Calculated properties

crystal & space group & case & theory & remark & result & experiment \\
\hline
monoclinic ordered Cs$_{0.4}$Li$_{0.6}$Br & C2/m & - & CAM-B3LYP & - & theoretical max. energy gap near E$_F$ 8.449 eV; theoretical gap between the highest occupied and lowest unoccupied levels 8.449 eV & - \\
orthorhombic HfBiCuS$_4$ & Imma & - & r2SCAN & - & theoretical max. energy gap near E$_F$ 0.630 eV; theoretical gap between the highest occupied and lowest unoccupied levels 0.630 eV & - \\
chalcopyrite magnesium germanium arsenide & - & - & HSEsol & - & theoretical max. energy gap near E$_F$ 1.527 eV; theoretical gap between the highest occupied and lowest unoccupied levels 1.527 eV & - \\
ilmenite zinc metastannate & - & - & WC & - & theoretical max. energy gap near E$_F$ 1.569 eV; theoretical gap between the highest occupied and lowest unoccupied levels 1.569 eV & optical gap = 3.7 eV (at an unstated temperature, by optical absorption) \\
Al2PN & Cm & - & BLYP & - & theoretical max. energy gap near E$_F$ 2.250 eV; theoretical gap between the highest occupied and lowest unoccupied levels 2.250 eV & - \\
hexagonal perovskite Nb$_4$Ba$_5$O$_{15}$ & - & Nb-site Ag (AgNb) (6-fold site), 1 in 4 & HSE06 & - & theoretical max. energy gap near E$_F$ 2.791 eV; theoretical gap between the highest occupied and lowest unoccupied levels 1.909 eV & undoped Nb4Ba5O15 (layered perovskite, P-3m1): band gap = 3.85 eV \\
cubic YbCsBr$_3$ & Pm$\bar{3}$m & - & HSE06 & doubtful: two programs disagree under PBEsol & theoretical max. energy gap near E$_F$ 2.915 eV; theoretical gap between the highest occupied and lowest unoccupied levels 2.915 eV & - \\
monoclinic ScLaGe$_2$O$_7$ & C2 & neutral O self-interstitial (O$_{i}$), 33-atom cell & HISS & - & theoretical max. energy gap near E$_F$ 6.291 eV; theoretical gap between the highest occupied and lowest unoccupied levels 6.291 eV & - \\
monoclinic Ti$_3$Pb$_2$SrO$_9$ & Pm & - & r2SCAN50 & - & theoretical max. energy gap near E$_F$ 6.325 eV; theoretical gap between the highest occupied and lowest unoccupied levels 6.325 eV & - \\
monoclinic NaGeSbO$_5$ & C2/c & O-site S (SO) (site 2 of 3), 1 in 20 & PBEsol+D3 & - & theoretical max. energy gap near E$_F$ 1.518 eV; theoretical gap between the highest occupied and lowest unoccupied levels 1.518 eV & - \\
orthorhombic ZrCuCsSe$_3$ & Cmcm & Se-site S (SSe) (6-fold site), 1 in 18 & PBEsol & - & theoretical max. energy gap near E$_F$ 0.201 eV; theoretical gap between the highest occupied and lowest unoccupied levels 0.201 eV & - \\
karrooite (MgTi2O5) & Cmcm & - & HSE12 & - & theoretical max. energy gap near E$_F$ 5.096 eV; theoretical gap between the highest occupied and lowest unoccupied levels 5.096 eV & band gap = 3.4 eV (pseudobrookite) \\
PbN2S2 & P212121, No. 19 & - & r2SCAN+rVV10 & - & theoretical max. energy gap near E$_F$ 1.203 eV; theoretical gap between the highest occupied and lowest unoccupied levels 1.203 eV & - \\
triclinic CuMg$_2$As$_2$O$_8$ & P$\bar{1}$ & neutral F in an interstitial position (F$_{i}$), 26-atom cell & HSE06 & doubtful & theoretical max. energy gap near E$_F$ 2.350 eV & - \\
CdTiO3 & Pmc21 & V substituting for Ti, 1 in 8 & HSE06 & doubtful & theoretical max. energy gap near E$_F$ 2.751 eV & undoped CdTiO3 (phase not stated): band gap = 2.8 eV \\
Ta2Cr2O11 & R-3m & H substituting for O (site 3 of 3), 1 in 22 & rVV10 & - & theoretical max. energy gap near E$_F$ 1.299 eV; theoretical gap between the highest occupied and lowest unoccupied levels 0.038 eV & - \\
rhombohedral IGZO & R3m & In-site Ag (AgIn), 1 in 4 & HISS & - & theoretical max. energy gap near E$_F$ 2.487 eV; theoretical gap between the highest occupied and lowest unoccupied levels 2.487 eV; cell spin magnetic moment 2 Bohr magnetons; largest on-site spin moment 0.907 Bohr magnetons & undoped InGaZnO4 (phase not stated): band gap = 3.4 eV \\
stannite-type copper cadmium tin sulfide & - & Cd-site Sr (SrCd), 1 in 4 & HISS & doubtful & theoretical max. energy gap near E$_F$ 1.544 eV & undoped Cu2CdSnS4 (tetragonal, I-42m): band gap = 1.4 eV \\
BaCaMnTe3 & Cmcm & - & HSE03 & not the ground state & theoretical max. energy gap near E$_F$ 1.787 eV; theoretical gap between the highest occupied and lowest unoccupied levels 1.787 eV; largest on-site spin moment 4.563 Bohr magnetons & - \\
RbInW2O8 & P-3m1 & Ta substituting for W, 1 in 6 & LDA & - & theoretical max. energy gap near E$_F$ 4.290 eV; theoretical gap between the highest occupied and lowest unoccupied levels 0.000 eV & - \\
W3MoS6Se2 & P-6m2 & - & B1WC & - & theoretical max. energy gap near E$_F$ 0.981 eV; theoretical gap between the highest occupied and lowest unoccupied levels 0.981 eV & - \\
cubic ordered Zr$_{0.75}$Ti$_{0.25}$O$_2$ & P$\bar{4}$3m & Ti-site Bi (BiTi), 1 in 4 & r2SCAN & - & theoretical max. energy gap near E$_F$ 1.682 eV; theoretical gap between the highest occupied and lowest unoccupied levels 0.572 eV & - \\
Ga2Al6As5Sb3 & Cm & - & HSE06 & - & theoretical max. energy gap near E$_F$ 0.816 eV; theoretical gap between the highest occupied and lowest unoccupied levels 0.816 eV & - \\
trigonal Cd$_6$SeTe$_5$ & P3m1 & neutral Cd-site vacancy (VCd) (site 4 of 6), 36-atom cell & DSH & - & theoretical max. energy gap near E$_F$ 0.679 eV; theoretical gap between the highest occupied and lowest unoccupied levels 0.000 eV & - \\
rhombohedral ZrSnO$_3$ & R$\bar{3}$ & neutral Sn-site vacancy (VSn), 40-atom cell & r2SCAN+rVV10 & - & theoretical max. energy gap near E$_F$ 2.535 eV; theoretical gap between the highest occupied and lowest unoccupied levels 0.134 eV & - \\
monoclinic aluminum niobate & C2/c & neutral H in an interstitial position (H$_{i}$), 24-atom cell & HSE06 & - & theoretical max. energy gap near E$_F$ 2.890 eV; theoretical gap between the highest occupied and lowest unoccupied levels 1.222 eV; cell spin magnetic moment 1 Bohr magnetons & - \\
monoclinic AlScY$_6$N$_8$ & P2/m & neutral Sc antisite on the Y site (ScY) (site 4 of 4), 32-atom cell & HSE06 & - & theoretical max. energy gap near E$_F$ 1.169 eV; theoretical gap between the highest occupied and lowest unoccupied levels 1.169 eV & - \\
monoclinic LuYLa$_2$O$_6$ & P2$_1$/c & neutral Lu antisite on the Y site (LuY), 40-atom cell & r2SCAN+D3(BJ) & - & theoretical max. energy gap near E$_F$ 4.730 eV; theoretical gap between the highest occupied and lowest unoccupied levels 4.730 eV & - \\
Ca2TeF2 & I4/mmm & Bi substituting for Te, 1 in 5 & WC & - & theoretical max. energy gap near E$_F$ 1.142 eV; theoretical gap between the highest occupied and lowest unoccupied levels 0.000 eV & - \\
monoclinic SnCd$_3$Pb$_4$Se$_8$ & Pm & - & HSE12s & - & theoretical max. energy gap near E$_F$ 0.745 eV; theoretical gap between the highest occupied and lowest unoccupied levels 0.745 eV & - \\
wolframite-type zinc tungstate & - & W-site Re (ReW), 1 in 4 & HISS & doubtful & theoretical max. energy gap near E$_F$ 2.394 eV & - \\
tetragonal Ru$_2$Ge$_3$ & P$\bar{4}$c2 & Ge-site S (SGe) (5-fold site), 1 in 24 & PBEsol & - & theoretical max. energy gap near E$_F$ 0.542 eV; theoretical gap between the highest occupied and lowest unoccupied levels 0.000 eV & undoped Ru2Ge3 (high-temperature, P-4c2): band gap = 0.34 eV (thermal gap) \\